DFT results

[r2SCAN+rVV10] AgPdHf (No. 107), uniaxial [110] strain of -1%: density of states within about 0.2 eV of the Fermi level = 0.342 states/eV per atom, mean Fermi velocity = 5.652 10⁵ m/s
[r²SCAN] VFeO4 (No. 65) (remark: doubtful: the cell may not be fully relaxed): density of states within about 0.2 eV of the Fermi level = 0.200 states/eV per atom, spin polarisation near the Fermi level = 5.52 %, largest spin moment on one atom = 3.783 μB [measured: VFeO4 (P-1): ordered moment 4.51 μB (for Fe, the largest of three sites, along the ellipse's major axis, at 2 K, by neutron diffraction)]